Computed values

When BAl2As2Sb (Imm2, orthorhombic) is calculated with HSE06@PBE, the calculated E_g^dir is 2.131 eV. We ran LDA on ordered Sn0.5Ge0.25Si0.25 (R3m, rhombohedral) (uniaxial strain ∥ [0001]: -1%) and found that its length of lattice vector a is 4.229 Å, its lattice parameter c is 20.94 Å, its density is 5.195 g/cm³, its average nearest-neighbor distance ⟨d_NN⟩ is 2.554 Å, its shortest Ge nearest-neighbour distance is 2.525 Å and its largest Ge–ligand distance in the first coordination shell is 2.610 Å. We ran LDA on SrTiO3 (Amm2) (remark: doubtful) and found that its average volume per atom is 11.5 Å³ per atom. Experiment gives SrTiO3 (Pm-3m) a volume of 11.91 Å³/atom (diffraction). When niobium monophosphide (I41md, tetragonal) ((001) in-plane biaxial strain of -2%) is calculated with PBEsol, the average volume per atom is 15.2 Å³ per atom.